Simulation summary

When W2MoC3 (space group Cm) is calculated with SevenNet-l3i5 (machine-learned potential), the G_VRH is 175.0 GPa, the isotropic Young's modulus in the Voigt–Reuss–Hill (VRH) scheme is 456.3 GPa, the Poisson's ratio (Hill) is 0.304, the longitudinal wave speed cL in a polycrystal is 6.886 km s⁻¹, the speed of sound (shear waves, polycrystal) is 3.656 km s⁻¹ and the Debye temperature (elastic) is 554.4 K.
When Cs4NaLiSb2Cl12 (space group I4/mmm, No. 139) is calculated with MACE-MPA-0 (machine-learned potential), the G_VRH is 9.54 GPa, the isotropic Young's modulus in the Voigt–Reuss–Hill (VRH) scheme is 23.72 GPa, the maximum zone-centre vibrational frequency of the computational cell is 283.8 1/cm and the excess enthalpy over a mechanical mixture of P4/mmm Cs2LiSbCl6 and P4/mmm Cs2NaSbCl6 is -3.977 meV atom⁻¹.
When Ga2Al2As3Sb (space group R3m) is calculated with PET-MAD-S 1.6 (machine-learned potential), the G_VRH is 36.91 GPa, the isotropic Young's modulus in the Voigt–Reuss–Hill (VRH) scheme is 92.39 GPa, the second-order elastic constant C11 is 116.7 GPa, the second-order elastic constant C12 is 37.80 GPa, the second-order elastic constant C13 is 29.90 GPa and the second-order elastic constant C33 is 128.9 GPa.
We ran PET-OMat-S+D3(BJ) (machine-learned potential) on ordered InP0.2As0.8 (space group Cm, No. 8) and found that its G_VRH is 26.50 GPa, its isotropic Young's modulus in the Voigt–Reuss–Hill (VRH) scheme is 68.59 GPa, its Poisson's ratio (Hill) is 0.294 and its empirical Vickers hardness estimate is 4.001 GPa.
We ran PET-OMat-S (machine-learned potential) on ordered CsI0.5Br0.5 (space group P4/mmm, No. 123) and found that its G_VRH is 4.26 GPa, its isotropic Young's modulus in the Voigt–Reuss–Hill (VRH) scheme is 10.99 GPa, its excess enthalpy over a mechanical mixture of Fm-3m CsI and Fm-3m CsBr is 13.31 meV atom⁻¹, its Poisson's ratio (Hill) is 0.291, its longitudinal wave speed cL in a polycrystal is 2.031 km s⁻¹ and its speed of sound (shear waves, polycrystal) is 1.102 km s⁻¹.
When PbGeCSi (space group R3m, No. 160) is calculated with PET-OMat-S (machine-learned potential), the G_VRH is 37.68 GPa, the isotropic Young's modulus in the Voigt–Reuss–Hill (VRH) scheme is 95.99 GPa, the second-order elastic constant C11 is 140.7 GPa, the second-order elastic constant C12 is 46.75 GPa, the second-order elastic constant C13 is 28.43 GPa and the second-order elastic constant C33 is 148.3 GPa.
When Y2Sc2InN5 (space group I4/mmm) is calculated with PET-OMat-S (machine-learned potential), the G_VRH is 112.0 GPa, the isotropic Young's modulus in the Voigt–Reuss–Hill (VRH) scheme is 273.5 GPa, the second-order elastic constant C11 is 318.3 GPa, the second-order elastic constant C12 is 64.78 GPa, the second-order elastic constant C13 is 100.1 GPa and the second-order elastic constant C33 is 304.0 GPa.
When Ta4Nb2C2N (space group P1, No. 1) is calculated with MACE-MPA-0 (machine-learned potential), the G_VRH is 101.1 GPa, the isotropic Young's modulus in the Voigt–Reuss–Hill (VRH) scheme is 269.9 GPa, the maximum zone-centre vibrational frequency of the computational cell is 607.7 1/cm, the excess enthalpy over a mechanical mixture of Cm Ta4Nb2N3 and Cm Ta4Nb2C3 is 13.64 meV atom⁻¹, the Poisson's ratio (Hill) is 0.334 and the longitudinal wave speed cL in a polycrystal is 5.683 km s⁻¹.
We ran SevenNet-0+D3(BJ) (machine-learned potential) on LaY5Nb2O14 (space group C2/m, No. 12) and found that its G_VRH is 73.57 GPa, its isotropic Young's modulus in the Voigt–Reuss–Hill (VRH) scheme is 187.3 GPa and its maximum zone-centre vibrational frequency of the computational cell is 825.8 1/cm.
When Ga2TeSe (space group P-6m2) is calculated with PET-OMat-S+D3(BJ) (machine-learned potential), the G_VRH is 16.82 GPa, the isotropic Young's modulus in the Voigt–Reuss–Hill (VRH) scheme is 42.25 GPa, the second-order elastic constant C11 is 77.52 GPa, the second-order elastic constant C12 is 22.41 GPa, the second-order elastic constant C13 is 10.98 GPa and the second-order elastic constant C33 is 36.67 GPa.
When ordered NbAs0.5P0.5 (space group Imm2, No. 44) is calculated with PBEsol, the G_VRH is 108.0 GPa, the isotropic Young's modulus in the Voigt–Reuss–Hill (VRH) scheme is 272.4 GPa, the Poisson's ratio (Hill) is 0.262, the longitudinal wave speed cL in a polycrystal is 6.715 km s⁻¹, the speed of sound (shear waves, polycrystal) is 3.815 km s⁻¹ and the Debye temperature (elastic) is 497.8 K.
We ran MACE-MPA-0+D3(BJ) (machine-learned potential) on ordered GaP0.8As0.2 (space group Cm, No. 8) and found that its G_VRH is 41.52 GPa, its isotropic Young's modulus in the Voigt–Reuss–Hill (VRH) scheme is 107.0 GPa, its Poisson's ratio (Hill) is 0.288, its empirical Vickers hardness estimate is 6.270 GPa, its longitudinal wave speed cL in a polycrystal is 5.643 km s⁻¹ and its speed of sound (shear waves, polycrystal) is 3.077 km s⁻¹.
We ran r²SCAN on L12 AlCu3 and found that its G_VRH is 52.53 GPa, its isotropic Young's modulus in the Voigt–Reuss–Hill (VRH) scheme is 141.3 GPa, its mixing enthalpy (reference states: Al and Cu, both in space group Fm-3m) is -184.3 meV atom⁻¹, its Poisson's ratio (Hill) is 0.344, its longitudinal wave speed cL in a polycrystal is 5.441 km s⁻¹ and its speed of sound (shear waves, polycrystal) is 2.650 km s⁻¹. Experimentally, AlCu3 (bcc, Im-3m) has a Young's modulus of 81.4 GPa (polycrystal, 873 K).
We ran RPBE on zincblende mercury telluride (remark: doubtful: the k-mesh, or the interpolation on it, may be too coarse) and found that its G_VRH is 10.61 GPa, its isotropic Young's modulus in the Voigt–Reuss–Hill (VRH) scheme is 28.42 GPa, its second-order elastic constant C11 is 36.91 GPa, its second-order elastic constant C12 is 25.67 GPa, its second-order elastic constant C44 is 16.22 GPa and its Poisson's ratio (Hill) is 0.339. In experiments on it, the shear modulus is 14.7 GPa, the Young's modulus is 39.4 GPa (290 K, Hill average from single-crystal stiffnesses), the C11 is 54.8 GPa (zincblende, 290 K), the C12 is 38.1 GPa (zincblende, 290 K), the C44 is 20.4 GPa (single crystal, 290 K) and the Poisson's ratio is 0.344 (isotropic average of measured elastic constants).
We ran r2SCAN+rVV10 on B1 yttrium nitride and found that its G_VRH is 130.7 GPa, its isotropic Young's modulus in the Voigt–Reuss–Hill (VRH) scheme is 313.3 GPa, its second-order elastic constant C11 is 345.7 GPa, its second-order elastic constant C12 is 86.53 GPa, its second-order elastic constant C44 is 131.5 GPa and its Poisson's ratio (Hill) is 0.198.
We ran PET-MAD-S 1.6 (machine-learned potential) on Ta2WN3 (space group P-62m, No. 189) and found that its G_VRH is 172.1 GPa, its isotropic Young's modulus in the Voigt–Reuss–Hill (VRH) scheme is 439.6 GPa, its second-order elastic constant C11 is 545.9 GPa, its second-order elastic constant C12 is 282.4 GPa, its second-order elastic constant C13 is 145.2 GPa and its second-order elastic constant C33 is 720.6 GPa.
We ran MACE-MPA-0 (machine-learned potential) on Ag4In7Bi (space group Amm2) and found that its G_VRH is 8.54 GPa, its isotropic Young's modulus in the Voigt–Reuss–Hill (VRH) scheme is 24.10 GPa and its Poisson's ratio (Hill) is 0.411.
When SnSi3Ge4 (space group P-43m) is calculated with PBE, the G_VRH is 46.61 GPa, the isotropic Young's modulus in the Voigt–Reuss–Hill (VRH) scheme is 112.7 GPa and the excess enthalpy over a mechanical mixture of F-43m SnGe and F-43m SiGe is 41.22 meV atom⁻¹.
We ran PBEsol on kappa-Fe3AlC (remark: doubtful) and found that its G_VRH is 141.6 GPa, its isotropic Young's modulus in the Voigt–Reuss–Hill (VRH) scheme is 336.6 GPa, its second-order elastic constant C12 is 40.44 GPa, its second-order elastic constant C44 is 108.3 GPa, its Poisson's ratio (Hill) is 0.189 and its longitudinal wave speed cL in a polycrystal is 7.357 km s⁻¹.
When ordered AgBr0.5Cl0.5 (space group P4/mmm, No. 123) is calculated with PBE, the G_VRH is 7.91 GPa, the isotropic Young's modulus in the Voigt–Reuss–Hill (VRH) scheme is 22.28 GPa, the excess enthalpy over a mechanical mixture of Fm-3m AgBr and Fm-3m AgCl is 4.332 meV atom⁻¹, the Poisson's ratio (Hill) is 0.408, the longitudinal wave speed cL in a polycrystal is 2.952 km s⁻¹ and the speed of sound (shear waves, polycrystal) is 1.163 km s⁻¹.
When CoCu (space group P4/mmm) is calculated with MEAM (force field), the G_VRH is 79.40 GPa, the isotropic Young's modulus in the Voigt–Reuss–Hill (VRH) scheme is 206.7 GPa, the Poisson's ratio (Hill) is 0.302, the longitudinal wave speed cL in a polycrystal is 5.660 km s⁻¹, the speed of sound (shear waves, polycrystal) is 3.016 km s⁻¹ and the Debye temperature (elastic) is 442.5 K.
We ran MACE-MPA-0 (machine-learned potential) on PbSbAsO6 (space group P312, No. 149) and found that its G_VRH is 47.20 GPa, its isotropic Young's modulus in the Voigt–Reuss–Hill (VRH) scheme is 122.2 GPa, its maximum zone-centre vibrational frequency of the computational cell is 656.2 1/cm, its excess enthalpy over a mechanical mixture of P-31m PbSb2O6 and P-31m PbAs2O6 is 13.12 meV atom⁻¹, its Poisson's ratio (Hill) is 0.294 and its longitudinal wave speed cL in a polycrystal is 5.007 km s⁻¹.
When InAlGa2Sb4 (space group Pmm2, No. 25) is calculated with MACE-MPA-0 (machine-learned potential), the G_VRH is 23.04 GPa, the isotropic Young's modulus in the Voigt–Reuss–Hill (VRH) scheme is 59.40 GPa, the maximum zone-centre vibrational frequency of the computational cell is 287.8 1/cm, the excess enthalpy over a mechanical mixture of Pmm2 InGa3Sb4 and Pmm2 InAl3Sb4 is -1.137 meV atom⁻¹, the Poisson's ratio (Hill) is 0.289 and the empirical Vickers hardness estimate is 3.479 GPa.
When Ca2ZrTiO6 (space group C2/m, No. 12) is calculated with SevenNet-l3i5 (machine-learned potential), the G_VRH is 81.74 GPa, the isotropic Young's modulus in the Voigt–Reuss–Hill (VRH) scheme is 209.8 GPa, the maximum zone-centre vibrational frequency of the computational cell is 775.9 1/cm, the Poisson's ratio (Hill) is 0.283, the longitudinal wave speed cL in a polycrystal is 8.038 km s⁻¹ and the speed of sound (shear waves, polycrystal) is 4.421 km s⁻¹.
We ran PET-MAD-S 1.6 (machine-learned potential) on Pb4CdS4Se (space group Cm) and found that its G_VRH is 23.89 GPa and its isotropic Young's modulus in the Voigt–Reuss–Hill (VRH) scheme is 62.18 GPa.
When ordered Hf0.4Zr0.6N (space group Immm, No. 71) is calculated with PET-OMat-S (machine-learned potential), the G_VRH is 131.3 GPa, the isotropic Young's modulus in the Voigt–Reuss–Hill (VRH) scheme is 333.7 GPa, the Poisson's ratio (Hill) is 0.270, the longitudinal wave speed cL in a polycrystal is 6.545 km s⁻¹, the speed of sound (shear waves, polycrystal) is 3.672 km s⁻¹ and the Debye temperature (elastic) is 532.2 K.
We ran PBEsol on Cs2SiSe3 (space group C2/m, No. 12) and found that its G_VRH is 5.99 GPa and its isotropic Young's modulus in the Voigt–Reuss–Hill (VRH) scheme is 15.69 GPa.
We ran PET-OMat-S (machine-learned potential) on FePt2Ni (space group Pmmm, No. 47) and found that its G_VRH is 114.2 GPa, its isotropic Young's modulus in the Voigt–Reuss–Hill (VRH) scheme is 286.1 GPa, its Poisson's ratio (Hill) is 0.252, its longitudinal wave speed cL in a polycrystal is 4.653 km s⁻¹, its speed of sound (shear waves, polycrystal) is 2.679 km s⁻¹ and its Debye temperature (elastic) is 375.1 K.
We ran PET-MAD-S 1.6 (machine-learned potential) on ordered Ta0.25Nb0.75N (space group Imm2, No. 44) and found that its G_VRH is 178.0 GPa and its isotropic Young's modulus in the Voigt–Reuss–Hill (VRH) scheme is 427.8 GPa.
We ran MACE-MPA-0 (machine-learned potential) on TaNbCN (space group P3m1, No. 156) and found that its G_VRH is 107.2 GPa, its isotropic Young's modulus in the Voigt–Reuss–Hill (VRH) scheme is 286.2 GPa, its second-order elastic constant C11 is 481.3 GPa, its second-order elastic constant C12 is 205.9 GPa, its second-order elastic constant C13 is 162.2 GPa and its second-order elastic constant C33 is 571.9 GPa.
When β-aluminum titanate is calculated with SevenNet-0 (machine-learned potential), the G_VRH is 85.16 GPa, the isotropic Young's modulus in the Voigt–Reuss–Hill (VRH) scheme is 220.5 GPa, the Poisson's ratio (Hill) is 0.294, the longitudinal wave speed cL in a polycrystal is 9.005 km s⁻¹, the speed of sound (shear waves, polycrystal) is 4.860 km s⁻¹ and the Debye temperature (elastic) is 738.3 K. In the lab, it shows a Young's modulus of 18 GPa (300 to 1260 K, mean over range, likely microcracked ceramic) and a Poisson's ratio of 0.2.
When BiSbSe3 (space group R3m) is calculated with PBE+D3(BJ), the G_VRH is 25.33 GPa, the isotropic Young's modulus in the Voigt–Reuss–Hill (VRH) scheme is 62.77 GPa, the second-order elastic constant C11 is 89.82 GPa, the second-order elastic constant C12 is 24.35 GPa, the second-order elastic constant C13 is 25.34 GPa and the second-order elastic constant C33 is 47.36 GPa.